{"formula": "BeCdMgS4Sn", "sg": "I-4", "xc": "r2SCAN", "calculated direct band gap [eV]": 1.768}
{"formula": "trirutile-type MgO6Ta2", "case": "under uniaxial strain of -3% in the [110] direction", "xc": "DD-RSH-CAM", "calculated direct band gap [eV]": 5.624, "experiment": "unstrained MgO6Ta2 (P42/mnm): band gap 4.28 eV (absorption edge in optical transmission)"}
{"formula": "Sc2Se3", "sg": "Fddd", "xc": "optB88-vdW", "calculated direct band gap [eV]": 0.655, "experiment": "band gap 2.13 eV"}
{"formula": "InSiTe3", "case": "freestanding sheet, both in-plane lattice constants changed by +1.5%", "xc": "HSEsol", "calculated direct band gap [eV]": 1.452, "m_h* (harmonic average over directions) [m₀]": 0.354}
{"formula": "Cs2O4PTl", "sg": "Imm2", "xc": "RS-DDH", "calculated direct band gap [eV]": 6.044, "median of the optical transition energies [eV]": 12.95}
{"formula": "Bi2MoO6", "sg": "Aea2", "xc": "LDA", "calculated direct band gap [eV]": 1.940}
{"formula": "B2CaS4", "sg": "I4/m", "xc": "r²SCANh", "calculated direct band gap [eV]": 3.825}
{"formula": "NaP2TlZn2", "sg": "P-3m1", "xc": "B3LYP", "calculated direct band gap [eV]": 2.510}
{"formula": "Al2Hf2O7", "sg": "C2/m", "xc": "HSE06", "calculated direct band gap [eV]": 5.393, "m_h* (harmonic average over directions) [m₀]": 1.607}
{"formula": "CdLaPS", "sg": "R-3m", "xc": "B3PW91", "calculated direct band gap [eV]": 1.943}
{"formula": "Ga2S2Te", "sg": "I41md", "xc": "DD-PBE0", "calculated direct band gap [eV]": 3.232}
{"formula": "Cl6CsI", "sg": "R-3", "xc": "rSCAN", "calculated direct band gap [eV]": 2.666}
{"formula": "Cs2SnCl2At2", "sg": "I4/mmm", "case": "at 2 GPa", "xc": "SCAN", "calculated direct band gap [eV]": 1.499}
{"formula": "C2N2Se3", "sg": "Pnma", "xc": "rVV10", "calculated direct band gap [eV]": 1.679}
{"formula": "Sr2HfPbO6", "sg": "R3", "xc": "HSE06", "calculated direct band gap [eV]": 4.163, "m_h* (harmonic average over directions) [m₀]": 1.040}
{"formula": "C4H11NO2S", "sg": "Pmn21", "case": "+1.12% [100]/[001] shear strain", "xc": "GW (G0W0@HSE06)", "calculated direct band gap [eV]": 9.854}
{"formula": "AlNaSe2", "sg": "I-42d", "xc": "r²SCAN+D3(BJ)", "calculated direct band gap [eV]": 3.372}
{"formula": "MoSeTe", "sg": "P63mc", "xc": "rev-vdW-DF2", "calculated direct band gap [eV]": 1.240}
{"formula": "Ag2RaS4Si", "sg": "I222", "xc": "r2SCAN", "calculated direct band gap [eV]": 1.827}
{"formula": "Mg3PbSe2Te2", "sg": "Fmm2", "xc": "HISS", "calculated direct band gap [eV]": 2.617, "m_h* (harmonic average over directions) [m₀]": 0.761}
{"formula": "PtS", "sg": "P42/m", "case": "-2% biaxial strain in the (100) plane", "xc": "HSE06", "calculated direct band gap [eV]": 1.281, "energy relative to the unstrained structure [meV per atom]": 11.02, "mean in-plane stress σ_∥ (positive = tensile) [GPa]": -5.136, "experiment": "PtS (tetragonal, B17, P42/mmc): band gap 0.64 eV (polycrystal, thermal gap, p-type)"}
{"formula": "CdMgPb2Se6Sn2", "sg": "C2", "xc": "PBEsol", "remark": "doubtful: the gap is so narrow that the bands may be crossed or inverted", "calculated direct band gap [eV]": 0.299}
{"formula": "Cd4O5Sn", "sg": "I4", "case": "keeping the Cd4ZnO5 lattice", "xc": "HSE06", "calculated direct band gap [eV]": 2.581}
{"formula": "C8H7NTe2", "sg": "P21", "xc": "LDA", "calculated direct band gap [eV]": 0.559}
{"formula": "NOSb", "sg": "I212121", "xc": "MS2", "calculated direct band gap [eV]": 2.017}
{"formula": "alpha-Ga2O3", "sg": "R-3c", "case": "(10-10) in-plane biaxial strain of +2.4%", "xc": "GLLB-SC", "calculated direct band gap [eV]": 4.622, "experiment": "unstrained Ga2O3 (α (corundum), R-3c): smallest direct gap 5.3 eV"}
{"formula": "C8H26Al2N4", "sg": "P-1", "xc": "evGW0@r²SCAN", "calculated direct band gap [eV]": 6.579}
{"formula": "Cu2O2Sr", "sg": "I41/amd", "xc": "PBEsol+U", "calculated direct band gap [eV]": 2.010, "experiment": "band gap 3.3 eV"}
{"formula": "InSSbSe2", "sg": "P3m1", "xc": "rev-vdW-DF2", "calculated direct band gap [eV]": 0.433}
{"formula": "Ca2CdMgP4Sr2", "sg": "Cm", "case": "uniaxial ε_[100] = +2%, ε_⊥ = 0", "xc": "r2SCAN", "calculated direct band gap [eV]": 1.700}
{"formula": "C22H32Te4", "sg": "P-1", "xc": "PBEsol+D3", "calculated direct band gap [eV]": 0.785}
{"formula": "Br2CsNa", "sg": "P4/nmm", "case": "(001) in-plane biaxial strain of +1.5%", "xc": "HSE06", "calculated direct band gap [eV]": 5.206, "energy relative to the unstrained structure [meV per atom]": 1.496, "mean in-plane stress σ_∥ (positive = tensile) [GPa]": 0.441}